Calculated properties

Calculations on HfCu3O4 (space group P2/m) (at 1.5 GPa) with HSE06 hybrid DFT yield a maximum atom-resolved spin moment of 0.731 μB.
With LAK, we obtain for o-LiMnO2 ((010)-plane biaxial strain: +1.5%, cell clamped out of plane) a maximum atom-resolved spin moment of 3.635 μB. As measured, LiMnO2 (Pmmn) has an ordered moment of 3.69 μB (for Mn, at 11 K, by neutron diffraction, on a powder).
Calculations on orthorhombic KNaFe2F7 (space group Imm2) with r2SCAN meta-GGA yield a maximum atom-resolved spin moment of 4.170 μB.
With DFT (PBE), we obtain for hexagonal NiCu4Sn (space group P63mc) a maximum atom-resolved spin moment of 0.000 μB.
Calculations on triclinic PbNiAsO4 (space group P-1) with r2SCAN meta-GGA yield a maximum atom-resolved spin moment of 1.030 μB.
Calculations on Ca2Ni3O5 (space group Immm) with PBE+U yield a maximum atom-resolved spin moment of 1.750 μB.
With HSE06 hybrid DFT, we obtain for tetragonal Ba2Mn3As2O2 (space group I-4m2) (uniaxial [110] strain of -3%) a maximum atom-resolved spin moment of 3.914 μB.
With PBE+U, we obtain for rhombohedral Sr2MnB6O12 (space group R-3) a maximum atom-resolved spin moment of 4.650 μB.
With PBE+U, we obtain for K2MnF4 (space group I4/mmm) a maximum atom-resolved spin moment of 4.606 μB. Experiment gives it an ordered moment of 4.54 μB (K2NiF4 type, single crystal, for Mn, 4.2 K, neutron scattering).
Calculations on VBrCl (space group Cm) with PBE0 yield a maximum atom-resolved spin moment of 2.461 μB.
With DFT (PBEsol), we obtain for sarcopside-type Ni3P2O8 (pressure: 3 GPa) a maximum atom-resolved spin moment of 1.608 μB.
With WC+U, we obtain for rhombohedral MnS (space group R-3m) a maximum atom-resolved spin moment of 4.427 μB. Experimentally, MnS (α, Fm-3m) has an ordered moment of 5 μB (for Mn, 4.2 K).
With HSE06 hybrid DFT, we obtain for monoclinic H4NiO2BrCl (space group Cm) a maximum atom-resolved spin moment of 1.687 μB.
Calculations on monoclinic ZrVSe4 (space group Pc) (biaxially strained by -1.2% in the (001) plane) with HSE06 hybrid DFT yield a maximum atom-resolved spin moment of 1.604 μB.
Calculations on rhombohedral CuFeMn2O6 (space group R3) with DFT (PBE) yield a maximum atom-resolved spin moment of 3.394 μB.
With PBE+U, we obtain for Gd3Au3Ga8 (space group Immm) a maximum atom-resolved spin moment of 6.940 μB.
With rVV10, we obtain for CoCl2 (space group P-3m1) a maximum atom-resolved spin moment of 2.505 μB. Measurements on CoCl2 (rhombohedral, R-3m) find an ordered moment of 3.1 μB (for Co, neutron diffraction).
With r2SCAN meta-GGA, we obtain for rhombohedral MnTiO3 (space group R3c) (biaxially strained by -0.75% in the (0001) plane) a maximum atom-resolved spin moment of 4.343 μB. Experimentally, unstrained MnTiO3 (R3c) has an ordered moment of 3.9 μB (for Mn, at 2 K, by neutron diffraction).
Calculations on hexagonal CsVBr3 (space group P63/mmc) (ferromagnetic (0001) planes stacked antiferromagnetically) with DFT (PBEsol) yield a maximum atom-resolved spin moment of 2.287 μB and an energy relative to the solution obtained from ferromagnetic initial spins of -203.6 meV per V atom. Experiment gives CsVBr3 (P63/mmc) an ordered moment of 1.87 μB (for V, at a low temperature, by neutron scattering).
Calculations on trigonal Ba6Ti5MnO18 (space group P3m1) with r2SCAN meta-GGA yield a maximum atom-resolved spin moment of 2.870 μB.
With DFT (PBE), we obtain for V2Cr3CP3 (space group P63/mcm) a maximum atom-resolved spin moment of 0.000 μB.
Calculations on Heusler FeCo2Si with LAK yield a maximum atom-resolved spin moment of 3.116 μB. Experimentally, it has an ordered moment of 2.6 μB (L2_1 full Heusler, for Fe, 300 K, XMCD at L2).
With PBE+U, we obtain for trigonal Mg2Ni2Nb2O9 (space group P-3c1) a maximum atom-resolved spin moment of 1.790 μB.
Calculations on MnFeAs (space group P-62m) with DFT (PBE) yield a maximum atom-resolved spin moment of 2.999 μB. Experimentally, MnFeAs (tetragonal, P4/nmm) has an ordered moment of 3.6 μB (for Mn, 290 K).